Calculated properties

We ran PBEsol on AlGaSc$_{2}$O$_{6}$ (R3, rhombohedral) and found that its mean electron mass is 0.63 m_e.

When a sheet of NiO (+0.75% biaxial strain in its plane) is calculated with HSE03 (remark: doubtful: the cells may be in different spin or electronic states, so their differences needn't come from the stated change), the net moment is 0.67 μB/atom.

When ordered Zr$_{0.5}$Ti$_{0.5}$Si$_{2}$ (C2/m, monoclinic) (biaxially strained by +1.6% in the (100) plane) is calculated with PBEsol, the volume is 15.5 Å³/atom.

When Al$_{6}$GaP$_{7}$ (R3m, rhombohedral) (+3% axial strain along [1$\bar{1}$00] at fixed cross-section) is calculated with PBEsol, the energy relative to the unstrained cell is 8.673 meV/atom and the uniaxial stress, positive in tension is 4.513 GPa.

When NbTe$_{2}$ (P6$_{3}$/mmc, hexagonal) is calculated with LDA, the volume is 24.7 Å³/atom. Measurements on NbTe2 (C2/m) find a volume of 26.20 Å³/atom (diffraction).

When w-AlN (biaxially strained by -0.75% in the (0001) plane) is calculated with revPBE+D3(BJ), the volume is 10.2 Å³/atom. In experiments on unstrained AlN (P63mc), the volume is 10.43 Å³/atom (diffraction).

We ran r2SCAN on NbN (P6$_{3}$mc, hexagonal) and found that its density of states at the Fermi level is 0.274 states/eV per atom and its mean Fermi velocity is 3.196 10⁵ m/s.

We ran optB88-vdW on Sn$_{3}$Se$_{4}$Te$_{2}$ (P3m1, trigonal) and found that its density of states within about 0.2 eV of the Fermi level is 0.335 states/eV per atom.

We ran WC on NbBiO$_{4}$ (Pnna, orthorhombic) (+3% [100]/[010] shear strain) and found that its hole mass (harmonic mean over directions) is 2.241 m_e.

When BaCaV$_{2}$O$_{6}$ (P4/mmm, no. 123) (spins ferromagnetic) is calculated with PBE (remark: doubtful), the largest spin moment on one atom is 0.260 μB.

We ran MACE-MPA-0+D3(BJ) (machine-learned potential) on ordered Sn$_{0.5}$Si$_{0.5}$O$_{2}$ (Imm2, orthorhombic) and found that its lowest optical phonon at the zone centre (negative if imaginary) is -108.7 cm⁻¹.

When InFe$_{2}$O$_{4}$ (R$\bar{3}$m, rhombohedral) (alternating spin-up and spin-down (10$\bar{1}$0) planes) is calculated with PBE, the largest spin moment on one atom is 3.626 μB.

When OsZrBa$_{2}$O$_{6}$ (Fm$\bar{3}$m, cubic) (pressurized to 1.5 GPa) is calculated with PBEsol, the lattice constant a is 8.147 Å, the density is 8.009 g/cm³, the mean distance to the nearest neighbour is 2.182 Å and the mean distance from the Os site to its 6 nearest neighbours is 1.997 Å.

We ran PBEsol on Mo$_{2}$WTa$_{2}$C$_{5}$ (P3m1, trigonal) (biaxially strained by +3% in the (0001) plane) and found that its lattice constant a is 3.030 Å, its lattice constant c is 14.03 Å, its density is 11.88 g/cm³, its mean distance to the nearest neighbour is 2.223 Å, its shortest distance from C to its first shell of neighbours is 2.196 Å and its longest distance from C to its first shell of neighbours is 2.302 Å.

We ran PBE on TiSiC$_{2}$ (P6$_{3}$mc, hexagonal) (biaxially strained by -1.6% in the (11$\bar{2}$0) plane) (remark: doubtful) and found that its mean electronic relative permittivity is 12.70 and its long-wavelength refractive index (mean over directions) is 3.563.

We ran SevenNet-0 (machine-learned potential) on Mg$_{5}$LiO$_{3}$F$_{5}$ (R3m, rhombohedral) and found that its shear modulus (Hill average) is 40.21 GPa, its Young's modulus (Hill average) is 103.0 GPa, its elastic constant C11 is 147.6 GPa, its elastic constant C12 is 55.63 GPa, its elastic constant C13 is 40.75 GPa and its elastic constant C33 is 137.6 GPa.